First-principles data

We ran HSE06 on KLiTe in Pnma and found that its theoretical band-gap energy is 3.34 eV.
When TaWO$_{4}$ in P-42$_{1}$m is calculated with r²SCAN-L, the theoretical band-gap energy is 0.00 eV.
We ran LDA on wurtzite MgTe in P63mc (+4.5% shear strain between [11-20] and [1-100]) and found that its theoretical band-gap energy is 2.02 eV. Experiment gives unstrained MgTe (β, wurtzite, P63mc) a band gap of 3.49 eV (direct).
When PdNiAuIn in Pmmm ((001) biaxial strain, ε$_{∥}$ = -3%, ε$_{⊥}$ = 0) is calculated with PBEsol, the theoretical band-gap energy is 0.00 eV.
When GeSi$_{2}$ in P-3m1 is calculated with evGW0@r²SCAN, the theoretical band-gap energy is 1.06 eV.
When Pb$_{2}$CdI$_{6}$ in P-31m (under 3 GPa) is calculated with HISS+SOC, the theoretical band-gap energy is 2.40 eV.
We ran BEEF-vdW on TaWSe$_{3}$S in Pm and found that its theoretical band-gap energy is 0.00 eV.
When WSi in P4/nmm (+1% [100] uniaxial strain) is calculated with HSE06, the theoretical band-gap energy is 0.00 eV.
When Hf$_{4}$Au$_{4}$InGa$_{3}$ in P-43m (under 1 GPa) is calculated with HSE06, the theoretical band-gap energy is 0.75 eV.
We ran HSE06+D3(BJ) on TeSe2 in C2/m (-3% biaxial strain in the (100) plane) and found that its theoretical band-gap energy is 1.13 eV.
When Au$_{2}$CaSnSe$_{2}$Te$_{2}$ in C2 is calculated with HISS+SOC (remark: doubtful: the cells may differ in a second way, such as a distortion that only some of them made, so their differences needn't come from the stated change), the theoretical band-gap energy is 2.08 eV.
When ordered Ga$_{0.25}$Al$_{0.75}$N in C2/m is calculated with HSE06, the theoretical band-gap energy is 4.62 eV. When Ga0.25Al0.75N (alloy, wurtzite, P63mc) is measured, the band gap is 5.25 eV (film, 300 K, deep-UV photoluminescence).